Calculations on tetragonal TlS in I4/mcm with DFT-LDA yield a lowest optical-branch frequency at the BZ center (negative for an imaginary mode) of 10.75 cm⁻¹.
Calculations on C1 Si7 in P4̄3m (-4.5% isotropic strain within the (001) plane) with Tersoff (force field) yield an elastic strain energy of 40.98 meV atom⁻¹ and an average in-plane stress (tensile positive) of -8.795 GPa.
Calculations on Ga1 In1 O4 Zn1 in R3m (+2% [112̄0] uniaxial strain, lateral dimensions fixed) with GGA-PBEsol yield a nearest-neighbor distance averaged over all atoms of 1.994 Å, a shortest Ga–X distance (X in the first shell) of 1.929 Å and a longest Ga–neighbour distance in the first coordination sphere of 1.977 Å.
With DFT-LDA, we obtain for Co1 Fe1 Ni4 Pt2 in Pmmm a cell length a of 3.580 Å, a b lattice parameter of 3.587 Å, a c-axis lattice parameter of 7.151 Å, a crystallographic density Dx of 13.38 g cm⁻³ and a nearest-neighbor distance averaged over all atoms of 2.528 Å.
Experiment gives Bi1 Li1 O3 (Pccn) an optical gap of 1.8 eV (diffuse reflectance). Calculations on Bi1 Li1 O3 in R3̄ with PBE0@PBE yield a computed VBM–CBM gap of 3.31 eV.
As measured, SiO2 (P3221) at ambient pressure has a volume of 12.56 Å³/atom (298 K, diffraction). With GGA-PBEsol, we obtain for α-quartz SiO₂ in P3₂21 (pressure: 6 GPa) a volume of 11.3 Å3/atom.
With GGA-PBEsol, we obtain for a sheet of Ga1 S1 an electron affinity χ of 3.84 eV.
With GGA-PBEsol, we obtain for C5 Si3 Ti3 in Cm an E_form of -0.09 eV/atom.
With MACE-MPA-0 (machine-learned potential), we obtain for Co7 Fe1 in Fmmm (-3% isotropic strain within the (010) plane) an elastic strain energy of 15.82 meV atom⁻¹ and an average in-plane stress (tensile positive) of -8.799 GPa.
With LDA (VWN), we obtain for Mo3 Te8 W1 in Pm a DOS near EF (about ±0.4 eV) of 0.354 states/eV per atom.
Calculations on Mo3 S8 Ta1 in Imm2 (uniaxially strained by +0.5% along [010]) with PBE+D3(BJ) yield a DOS near EF (about ±0.4 eV) of 0.230 states/eV per atom, an elastic strain energy of 0.024 meV atom⁻¹ and a stress along the uniaxial loading direction (positive for tension) of 0.337 GPa.
With GGA-PBE, we obtain for Co2 Fe2 Ni3 Pt1 in P4mm a cell length a of 3.629 Å, a c-axis lattice parameter of 7.173 Å, a crystallographic density Dx of 10.56 g cm⁻³ and a nearest-neighbor distance averaged over all atoms of 2.506 Å.